DFT results

Task: estimate the DFT (r2SCAN) result for Cs6Cu2Si2Te7Se [Cm].
Answer: Debye mean of the sound speeds 1.36 km/s, highest sound speed in any direction 2.87 km/s, lowest sound speed in any direction 0.99 km/s, acoustic impedance of a polycrystal 9.9 MRayl and least lattice thermal conductivity at 300 K by Cahill's model 0.22 W/(m K)

Q: What does DFT (r2SCAN) give for Ti4SbN4 [I4/mmm]?
A: The magnetic moment is 0.00 μB/atom.

Task: estimate the DFT (r2SCAN) result for Sc3AlB8 [P6/mmm].
Answer: density 3.58 g/cm³, energy above competing phases 42 meV/atom, cohesive energy 6.14 eV/atom and states at Fermi level 0.23 per eV per atom

Task: estimate the r²SCAN+U result for BiNi2ScO6 [R3].
Answer: magnetic moment 0.00 μB/atom

Task: estimate the DFT (r2SCAN) result for β-molybdenum digermanide [I4/mmm] (spin-orbit: if heavy).
Answer: phonon-limited resistivity at 300 K along the best direction in r2SCAN, with any correction for spin-orbit coupling 19.89 μΩ cm, ratio of the highest to the lowest resistivity by direction in r2SCAN, with any correction for spin-orbit coupling 1.67, phonon-limited resistivity at 77 K by Ziman's formula in r2SCAN, with any correction for spin-orbit coupling 2.87 μΩ cm, rise of the phonon-limited resistivity with temperature at 300 K in r2SCAN, with any correction for spin-orbit coupling 0.384 % per K, Drude lifetime of the electrons at 300 K in r2SCAN, with any correction for spin-orbit coupling 38.5 fs and plasma energy in r2SCAN, with any correction for spin-orbit coupling 2.17 eV

Q: What does DFT (r2SCAN) give for SiO2 [C2/m]?
A: The density is 2.79 g/cm³, the energy above competing phases is 292 meV/atom and the cohesive energy is 6.18 eV/atom.
In experiments on SiO2 (hexagonal quartz-like), the density is 2.65 g/cm³. In experiments on SiO2 (α), the cohesive energy is 1851 kJ/mol (0 K, from formation enthalpies).

Q: What does DFT (r2SCAN) give for KBa3VSb4 [P-43n]?
A: The density is 4.56 g/cm³, the energy above competing phases is 96 meV/atom and the cohesive energy is 3.31 eV/atom.

Q: What does DFT (r2SCAN) give for Li6ZnO4 [P42/nmc]?
A: The density is 2.92 g/cm³, the energy above competing phases is -10 meV/atom and the cohesive energy is 3.97 eV/atom.

Q: What does r²SCAN+rVV10 give for LaRu3C [Pm-3m]?
A: The density is 10.20 g/cm³, the energy above competing phases is 137 meV/atom, the cohesive energy is 6.45 eV/atom and the states at Fermi level is 0.47 per eV per atom.

Task: estimate the DFT (r2SCAN) result for a (01-15)-oriented surface of Na2YScSeS3 [R3m].
Answer: surface energy 0.59 J/m2

Q: What does DFT (r2SCAN) give for Mg2Mn(CN2)3 [P-3m1]?
A: The volume is 11.0 Å³/atom.

Task: estimate the DFT (r2SCAN) result for LuYPt6 [Fm-3m].
Answer: density 17.59 g/cm³, energy above competing phases 2 meV/atom, cohesive energy 6.38 eV/atom and states at Fermi level 0.74 per eV per atom

Q: What does r²SCAN+rVV10 give for a (001)-oriented surface of Rb6PdGe4Cl24 [Cm] (differently terminated)?
A: The surface energy is 0.09 J/m2.

Q: What does r²SCAN+U give for Sr2CuO3 [Immm]?
A: The calculated least direct gap is 1.84 eV and the calculated band gap with spin-orbit coupling is 1.73 eV.
Measurements on it find a band gap of 1.5 eV (single-chain cuprate).

Q: What does DFT (r2SCAN) give for GaAl4N5 [P3m1]?
A: The shear modulus is 128 GPa and the Young's modulus is 320 GPa.

Q: What does r²SCAN+rVV10 with the gap of HSE06, with independent particles give for Li2ScZrSb8O15N [C2]?
A: The film's extinction coefficient k at 193 nm is 1.16 and the film's refractive index n at 193 nm is 2.17.

Q: What does HSE06+D3 give for boron monosulfide [R3m]?
A: The magnetic moment is 0.00 μB/atom.

Task: estimate the strained cells' stresses (r²SCAN+rVV10) result for GaSbTe [Pnma] (temperature: 600, bands: hse06, carriers: electrons, doping: 19).
Answer: longitudinal modulus, as AMSET was given it 33 GPa

Task: estimate the anisotropic Eliashberg theory in r²SCAN result for Sc4ZrP5 [P63/mmc] (spin-orbit: if heavy).
Answer: superconducting temperature by anisotropic Eliashberg theory in r2SCAN, with any correction for spin-orbit coupling 8.2 K

Task: estimate the DFT (r2SCAN) result for Ni2FeO4 [Cmmm].
Answer: volume 9.9 Å³/atom

Q: What does Boltzmann equation in PET-MAD, on a structure that the potential relaxed and DFT didn't give for AgZnAuSiTe4 [I-4] (temperature: 300)?
A: The mean width of the phonons, as a share of their frequency, at 300 K by the Boltzmann equation in a learned potential is 10.16 %.

Q: What does DFT (r2SCAN) give for Nb2AlB6 [P6/mmm]?
A: The phonon-limited resistivity at 300 K along the best direction in r2SCAN is 15.23 μΩ cm, the ratio of the highest to the lowest resistivity by direction in r2SCAN is 1.49, the phonon-limited resistivity at 77 K by Ziman's formula in r2SCAN is 1.32 μΩ cm, the rise of the phonon-limited resistivity with temperature at 300 K in r2SCAN is 0.455 % per K, the Drude lifetime of the electrons at 300 K in r2SCAN is 8.8 fs and the plasma energy in r2SCAN is 5.70 eV.

Task: estimate the DFT (r2SCAN) result for a (411)-oriented surface of Hf3P4 [I-43d].
Answer: surface energy 1.15 J/m2

Q: What does r²SCAN, without spin-orbit coupling, over all directions give for Sr2MgTeO6 [R-3]?
A: The electron effective mass is 0.46 m_e.

Q: What does DFT (r2SCAN) give for a (321)-oriented surface of Nb6IrAl [Pm-3]?
A: The surface energy is 2.58 J/m2.

Q: What does DFT (r2SCAN) give for Li5B6C6 [P-31m]?
A: The calculated band gap is 0.00 eV.

Task: estimate the DFT (r2SCAN) result for LiCa4InAs4 [P21].
Answer: density 3.85 g/cm³, energy above competing phases 9 meV/atom and cohesive energy 3.57 eV/atom

Q: What does an independent-particle absorption spectrum (r²SCAN+rVV10, shifted to HSE06's gap) give for HfZrCl8 [C2] (gap: HSE06, wavelength: 589, thickness: 500)?
A: The calculated height of the onset of absorption above the band gap is 0.13 eV, the refractive index at 589 nm is 2.01 and the birefringence at 589 nm is 0.066.

Task: estimate the r²SCAN+rVV10 result for Cu3CrS3 [R-3].
Answer: shear modulus 42 GPa and Young's modulus 109 GPa

Q: What does r²SCAN+rVV10 give for Al4SbAs3 [Pmn21]?
A: The shear modulus is 40 GPa and the Young's modulus is 101 GPa.

Task: estimate the Meep, on r²SCAN result for B2 CoGa [Pm-3m].
Answer: wire-grid extinction ratio at 248 nm 44.5 dB and wire-grid transmittance at 248 nm 37 %

Q: What does DFT (PBEsol) give for LiMo2N3 [R-3m]?
A: The shear modulus is 128 GPa and the Young's modulus is 320 GPa.